Simulation summary

Formula & Space group & Case & Method & Result & measured \\
\hline
(010) Al4 Co3 surface & #8 & 5.4 Å thick film & DFT-PBEsol & surface energy 2.33 J/m2 & - \\
C2 Nb1 Ti1 & #123 & - & rVV10 & near-Fermi-level density of states (DOS, window half-width ≈ 0.4 eV) 0.311 states/eV per atom & - \\
(100) Cl2 Sr1 surface & #58 & 6.6 Å thick film & DFT-PBEsol & conduction band minimum below the vacuum level 2.37 eV & - \\
HfPtS2Se2 & Pm & sheet, 1 layer & r2SCAN+D3(BJ) & m$_{e}$* 0.40 m₀ & - \\
Ge2 Se1 Te1 & #26 & freestanding sheet, thickness 1 layer & DFT (LDA) & conduction band minimum below the vacuum level 3.80 eV & - \\
Pa1 Sb2 & - & (100) thin film, thickness ≈ 9 Å & DFT-r2SCAN & conduction band minimum below the vacuum level 4.25 eV & - \\
(10$\bar{1}$0) hexagonal CdTe surface & #186 & 15.9 Å thick film & DFT (LDA) & conduction band minimum below the vacuum level 4.38 eV & CdTe (F-43m): electron affinity = 4.28 eV \\
TaN & P63/mmc & S substituting for N, 25% S & rev-vdW-DF2 & near-Fermi-level density of states (DOS, window half-width ≈ 0.4 eV) 0.333 states/eV per atom & - \\